{"compound": "LuScSi₂O₇", "space_group": "#5", "method": "MACE-MPA-0 (machine-learned potential)", "G_Hill [GPa]": 69.95, "E_Hill [GPa]": 182.1}
{"compound": "B1 yttrium(III) nitride", "method": "GW (G0W0@PBE)", "theoretical bandgap [eV]": 0.6, "measured": "band gap 1.5 eV"}
{"compound": "post-perovskite calcium iridate", "system": "pressurized to 16 GPa", "method": "GGA-PBE", "spin polarization ratio near the Fermi energy [%]": -7.98}
{"compound": "tungsten(IV) sulfide", "space_group": "#194", "system": "+2% (0001) biaxial strain, out-of-plane dimension fixed", "method": "LDA", "remark": "without LO-TO splitting", "ω_max(Γ) [cm⁻¹]": 433, "measured": "unstrained WS2 (P63/mmc): highest zone-centre phonon 438.3 cm⁻¹ (powder, 300 K, infrared reflectance)"}
{"compound": "Pb₃CdTe₄", "space_group": "#139", "method": "PET-OMat-S (machine-learned potential)", "average volume per atom [Å³/atom]": 34}
{"compound": "Zn₂PbAs", "space_group": "#6", "method": "MACE-MPA-0 (machine-learned potential)", "remark": "doubtful", "frequency of the lowest Γ-point optical mode (negative values denote imaginary frequencies) [cm⁻¹]": 33.30}
{"compound": "diindium monoxide", "space_group": "#224", "method": "MACE-MPA-0 (machine-learned potential)", "average volume per atom [Å³/atom]": 22}
{"compound": "Al₃SbAs₂", "space_group": "#119", "method": "GGA-PBEsol", "second-order elastic constant C13 [GPa]": 49.09, "second-order elastic constant C33 [GPa]": 95.27, "second-order elastic constant C44 [GPa]": 44.60, "VRH Poisson's ratio": 0.272, "Vickers hardness (empirical model) [GPa]": 5.270, "polycrystalline longitudinal sound velocity [km/s]": 5.338}
{"compound": "GaAl2PAs2", "space_group": "I-4m2", "method": "GFN1-xTB (tight binding)", "B_0 [GPa]": 65}
{"compound": "Ti2MoVSi4", "space_group": "Pmm2", "method": "GGA-PBE", "lattice constant a [angstrom]": 2.938, "lattice parameter b [angstrom]": 8.025, "lattice constant c [angstrom]": 4.925, "crystal density [g cm⁻³]": 5.076, "mean nearest-neighbour (NN) spacing [angstrom]": 2.579, "shortest Ti–X distance (X in the first shell) [angstrom]": 2.649}
{"compound": "rock-salt SnSe", "space_group": "Fm-3m", "method": "MACE-MPA-0 (machine-learned potential)", "average volume per atom [Å³/atom]": 28, "measured": "volume 27.27 Å³/atom (diffraction)"}
{"compound": "EuScMn₄P₄", "space_group": "#10", "system": "uniaxially strained by +2.4% along [010]", "method": "GGA-PBEsol", "average volume per atom [Å³/atom]": 15}
{"compound": "LuRuB", "space_group": "#189", "system": "(0001) in-plane biaxial strain of -1%", "method": "GGA-PBEsol", "average volume per atom [Å³/atom]": 14}
{"compound": "YLuCl₆", "system": "two-dimensional crystal, isotropic in-plane strain of +1.5%", "method": "HSE06@PBE", "theoretical lowest direct band-gap energy E_dir [eV]": 6.954}
{"compound": "chalcopyrite zinc tin antimonide", "method": "PET-MAD-S 1.6 (machine-learned potential)", "frequency of the lowest Γ-point optical mode (negative values denote imaginary frequencies) [cm⁻¹]": 57.19}
{"compound": "orthorhombic dicalcium stannide", "system": "+1.5% [010]/[100] shear strain", "method": "r²SCAN", "E_strained − E_unstrained [meV/atom]": 0.654, "shear component of the stress tensor [GPa]": 0.433}